MnH₂ in I4/mmm, tetragonal | DFT-PBEsol (remark: not the ground state) | density of states within about 0.4 eV of the Fermi energy: 0.700 states/eV per atom | maximum site-projected spin moment: 2.148 μ_B | orbital magnetic moment of the most magnetic element: 0.016 μ_B
monoclinic AsFe$_{8}$P$_{2}$Sb$_{5}$ in Cm | HISS | density of states within about 0.4 eV of the Fermi energy: 0.228 states/eV per atom | DOS spin polarization near E$_{F}$: 39.11 % | maximum site-projected spin moment: 2.614 μ_B
tetragonal C$_{6}$Si$_{5}$Ta in P-4m2 | DFT-r2SCAN | density of states within about 0.4 eV of the Fermi energy: 0.197 states/eV per atom | VRH shear modulus G: 136.3 GPa | isotropic Young's modulus in the Voigt–Reuss–Hill (VRH) scheme: 338.9 GPa | C$_{11}$: 472.1 GPa | C$_{12}$: 34.18 GPa | C$_{13}$: 146.3 GPa
orthorhombic C$_{2}$N$_{4}$Ti$_{3}$Zr$_{3}$ in Pmm2, +1.2% uniaxial strain along [010] | OFR2 | density of states within about 0.4 eV of the Fermi energy: 0.347 states/eV per atom
orthorhombic Mo$_{6}$NbTa$_{5}$ in Immm, at 3 GPa | HSE12s | density of states within about 0.4 eV of the Fermi energy: 0.656 states/eV per atom
orthorhombic Ca$_{2}$SiTe$_{4}$ in Imma, Imma order with 62% unlike pairs | DFT-HSE06 | density of states within about 0.4 eV of the Fermi energy: 0.220 states/eV per atom
tetragonal Pt$_{2}$Re in I4$_{1}$/amd | OFR2 | density of states within about 0.4 eV of the Fermi energy: 0.955 states/eV per atom
monoclinic Au$_{3}$Fe$_{3}$Mn$_{2}$Pt$_{4}$ in P2/m | HISS | density of states within about 0.4 eV of the Fermi energy: 0.201 states/eV per atom | DOS spin polarization near E$_{F}$: -20.77 % | maximum site-projected spin moment: 4.392 μ_B
tetragonal Ag$_{3}$AuTi$_{4}$Zn$_{8}$ in I4/mmm | MS0 | density of states within about 0.4 eV of the Fermi energy: 0.852 states/eV per atom
tetragonal ScNi$_{2}$B$_{2}$C (scandium nickel borocarbide) in I4/mmm | PBEsol+SOC | density of states within about 0.4 eV of the Fermi energy: 0.444 states/eV per atom
rhombohedral Ge$_{3}$Si$_{10}$Sn in R3m, +1% biaxial strain in the (0001) plane | DFT-PBEsol | density of states within about 0.4 eV of the Fermi energy: 0.094 states/eV per atom | energy relative to the unstrained structure: 2.254 meV atom⁻¹ | mean in-plane stress σ$_{∥}$ (positive = tensile): 1.755 GPa
C₁₂H₁₂Cl₄AgN₂ in P-1, at the lattice parameters of C₁₂H₁₂Cl₄CuN₂ | DFT (LDA) (remark: doubtful: a missing or small moment may come from starting with too little spin, or none) | density of states within about 0.4 eV of the Fermi energy: 0.087 states/eV per atom
CoSnNi6 in P4/mmm | WC | density of states within about 0.4 eV of the Fermi energy: 1.154 states/eV per atom | DOS spin polarization near E$_{F}$: -51.02 % | maximum site-projected spin moment: 1.794 μ_B
tetragonal Au$_{4}$Cr in I4/m, spins parallel | AM05+SOC | density of states within about 0.4 eV of the Fermi energy: 0.630 states/eV per atom | maximum site-projected spin moment: 3.431 μ_B | largest single-atom μ$_{orb}$ (magnitude): 0.036 μ_B [measured: Au4Cr (Au4X structure, I4/m): ordered moment = 3.2 μB (for Cr, literature magnetic measurement)]
copper aluminate spinel, at 9 GPa | OFR2 | density of states within about 0.4 eV of the Fermi energy: 0.441 states/eV per atom | DOS spin polarization near E$_{F}$: -82.92 % | maximum site-projected spin moment: 0.648 μ_B
orthorhombic MgO$_{4}$V$_{2}$ in Cmcm, no spin | DFT-r2SCAN | density of states within about 0.4 eV of the Fermi energy: 0.623 states/eV per atom | energy difference E − E$_{FM}$ (reference initialized as FM): 478.8 meV per V atom
trigonal PtSe$_{4}$Ti in P-3m1 | GFN1-xTB (tight binding) (remark: doubtful: it relaxed to a cell whose proportions differ from the given one's by over 8%) | density of states within about 0.4 eV of the Fermi energy: 1.294 states/eV per atom
orthorhombic Hf$_{3}$NbO$_{8}$ in Cmmm | HISS | density of states within about 0.4 eV of the Fermi energy: 0.210 states/eV per atom
Cr2NiAg in P4/mmm, on the lattice of Cr2NiCu | HSE03 | density of states within about 0.4 eV of the Fermi energy: 0.747 states/eV per atom | maximum site-projected spin moment: 3.165 μ_B
tetragonal AlAs$_{2}$GaNi$_{10}$ in I4/mmm | BEEF-vdW (remark: doubtful: the average over energy may be far from the value at the Fermi level itself, and can even change the other way) | density of states within about 0.4 eV of the Fermi energy: 0.462 states/eV per atom
monoclinic Co$_{2}$Fe$_{3}$Mn$_{6}$Ni in Cm, +1.5% biaxial strain in the (001) plane, other dimensions held | DFT-HSE06 | density of states within about 0.4 eV of the Fermi energy: 0.758 states/eV per atom | energy relative to the unstrained structure: 9.861 meV atom⁻¹ | mean in-plane stress σ$_{∥}$ (positive = tensile): 10.10 GPa
orthorhombic PS$_{2}$Sc$_{4}$Si in F222 | DFT-r2SCAN | density of states within about 0.4 eV of the Fermi energy: 0.237 states/eV per atom
hexagonal Hf$_{3}$NbSe$_{8}$ in P-6m2 | rev-vdW-DF2 | density of states within about 0.4 eV of the Fermi energy: 0.469 states/eV per atom
orthorhombic Mg$_{2}$Ge (magnesium germanide) in Pnma, -0.8% biaxial strain in the (001) plane | DFT-HSE06 | density of states within about 0.4 eV of the Fermi energy: 0.127 states/eV per atom